Simulation summary

Crystal & Space group & System & Method & Remark & Volume [Å³/atom] & experiment \\
\hline
PtAu & P-6m2 & - & r2SCAN & - & 16.6 & - \\
VCoCuAl & P4mm & - & PBEsol & doubtful & 11.9 & - \\
WMoSe2S2 & P3m1 & SL with (m, n) = (2, 2) & GFN1-xTB (tight binding) & - & 18.3 & - \\
RuRhCoNi & Pm & 1 + 1 superlattice & PET-OMat-S (machine-learned potential) & - & 12.6 & - \\
MgLaScO4 & I4mm & SL with (m, n) = (1, 1) & MACE-MPA-0 (machine-learned potential) & - & 12.6 & - \\
WCo2Al & P4/mmm & - & PET-OMat-S (machine-learned potential) & - & 12.7 & - \\
CoNi3Si8 & C2/m & - & MACE-MPA-0 (machine-learned potential) & - & 13.3 & - \\
TaVCo6 & Cmme & SL with (m, n) = (2, 2) & PBEsol & - & 11.2 & - \\
Rh2SiGe & Pmc21 & 1 + 1 superlattice & PBEsol & - & 14.1 & - \\
SnGeO4 & P-421m & - & PBEsol & - & 10.8 & - \\
cubic perovskite STO & - & - & rigid-ion Morse (force field) & - & 12.1 & volume 11.91 Å³/atom (diffraction) \\
YFeCuNi3 & P-6m2 & - & PBEsol & - & 13.5 & - \\
zinc-blende gallium antimonide & - & - & PBEsol & - & 28.5 & - \\
Ga3AlN2P2 & Cm & - & LDA & - & 14.9 & - \\
HfZrNbNiSi4 & P1 & SL with (m, n) = (2, 2) & PET-OMat-S (machine-learned potential) & - & 15.7 & - \\
Y2TlInO2Se2 & Pmm2 & SL with (m, n) = (1, 1) & MACE-MPA-0 (machine-learned potential) & - & 29.6 & - \\